{"formula": "Sr3Pd2Sn3(010) surface", "sg": "C2/m, #12", "case": "film 11.7 angstroms in thickness", "xc": "HSE12s", "work function Φ [eV]": 3.64}
{"formula": "BaMn2Ge2", "sg": "I4/mmm, #139", "lab value": "ordered moment 3.66 μB (for Mn, 2 K, neutron powder diffraction)", "xc": "hybrid DFT (HSE06)", "density of states N(E) averaged over approximately E_F ± 0.2 eV [states/eV per atom]": 0.315, "electron spin polarization in an energy window around E_F [%]": 42.83, "maximum site-projected spin moment [Bohr magnetons]": 3.946}
{"formula": "NbW3CoNi3Ge4", "sg": "Pm, #6", "xc": "SevenNet-0 (machine-learned potential)", "compression modulus [GPa]": 217}
{"formula": "In2GaAlO6", "sg": "R-3, #148", "xc": "hybrid DFT (HSE06)", "formation energy from the elements [eV atom⁻¹]": -2.02}
{"formula": "lacunar spinel V4GeSe8(001) surface", "case": "film 5.0 angstroms in thickness", "xc": "HISS", "net magnetic moment μ [Bohr magnetons per atom]": 0.62}
{"formula": "CoPt2Ni9", "sg": "P-3m1, #164", "xc": "MACE-MPA-0 (machine-learned potential)", "compression modulus [GPa]": 218}
{"formula": "ZrCoZn4", "sg": "Pmma, #51", "case": "Cu(Co) center, with 25% copper", "xc": "rMS-RPBEl", "density of states N(E) averaged over approximately E_F ± 0.4 eV [states/eV per atom]": 0.469}
{"formula": "MgHf2C(11-20) surface", "sg": "R3m, #160", "case": "film 8.1 angstroms in thickness", "xc": "HISS", "work function Φ [eV]": 3.42}
{"formula": "Ag13In3", "sg": "Amm2, #38", "case": "Hg(In) center (next to 11 Ag and 1 In), 1 out of 6", "xc": "PET-OMat-S (machine-learned potential)", "energy of substitution [eV]": 0.26}
{"formula": "TaMoWAl", "sg": "I4/mmm, #139", "xc": "MACE-MPA-0 (machine-learned potential)", "formation energy from the elements [eV atom⁻¹]": -0.07}
{"formula": "Cs2K2Na4Te3Se", "sg": "Pm, #6", "xc": "MACE-MPA-0 (machine-learned potential)", "ΔE_mix vs. P21/m CsKNa2Te2 and P21/m CsKNa2Se2 [meV atom⁻¹]": 9.164}
{"formula": "Sr2AlGeAs", "sg": "P2_1/m, #11", "xc": "GW (G₀W₀@r²SCAN)", "computed band gap [eV]": 0.56}
{"formula": "Ca3Cu2Zn2Sb4", "sg": "P-3m1", "case": "neutral Zn-on-Sb antisite (4-fold site), 44-atom cell, from the pure elements", "xc": "r²SCAN+D3(BJ)", "formation energy E_f [eV]": 1.94}
{"formula": "Pd2Pt6Si", "sg": "Immm, #71", "xc": "SOGGA", "volume per atom [Å3/atom]": 14.4}
{"formula": "Mn4N", "sg": "Pm-3m, #221", "lab value": "a = 3.871 Å (perovskite, 293 K)", "xc": "DFT (PBEsol)", "lattice constant a [angstrom]": 3.685}
{"formula": "Sc2FeCo3", "case": "thin film exposing the (10-10) face, thickness ≈ 8 Å, indices referred to the ordered cell", "xc": "hybrid DFT (HSE06)", "net magnetic moment μ [Bohr magnetons per atom]": 1.06}